DFT results

## Co3Ni2Si10 (100) surface (space group No. 12), slab thickness = 10.9 Å
DFT-PBEsol results
calculated band gap: 0.0 eV

## ordered Sn0.5Ge0.5Se0.5Te0.5 (space group No. 160)
rev-vdW-DF2 results
calculated band gap: 0.4 eV

## ordered Sn0.5Ge0.5 (10-10) surface (space group No. 186), 3.7 Å film with H-terminated surfaces
DFT (LDA) results
calculated band gap: 1.3 eV

## MnFeNi2 (100) surface (space group No. 119), slab thickness = 3.6 Å
DFT-PBEsol results
calculated band gap: 0.0 eV

## rock-salt AgCl (110) surface, slab thickness = 21.2 Å
DFT-PBE results
calculated band gap: 0.9 eV
experimental value: bulk AgCl (Fm-3m): band gap = 3.25 eV (0 K, indirect)

## GeBi2Te4 (space group No. 160), 2D sheet, 1L
rVV10 results
calculated band gap: 0.3 eV
experimental value: bulk GeBi2Te4 (R-3m): band gap = 0.18 eV

## ordered W0.75Mo0.25S2 (space group No. 44)
PBE+D3(BJ) results
calculated band gap: 0.8 eV
experimental value: W0.75Mo0.25S2 (alloy, P63/mmc): optical gap = 1.9 eV (1 layer, reflectance contrast at room temperature)

## LaFeSi (space group P4/nmm), (100) surface, 12.1 Å film
DFT-PBE results
remark: doubtful
calculated band gap: 0.0 eV

## zircon-type YAsO4
DFT-PBE results
calculated band gap: 3.7 eV

## wurtzite MgSe (space group P63mc)
HSE06@PBE results
calculated band gap: 3.6 eV
experimental value: MgSe (zinc blende, F-43m): band gap = 4.05 eV (300 K)

## cubic BaTiO3
DFT-PBEsol results
calculated band gap: 1.7 eV
experimental value: band gap = 3.41 eV (thermal gap from high-temperature equilibrium conductivity (above 600 C), conductivity minimum vs PO2)

## ordered Al0.75In0.25As0.25Sb0.75 (11-20) surface (space group No. 160), slab thickness = 8.7 Å
DFT-r2SCAN results
calculated band gap: 0.8 eV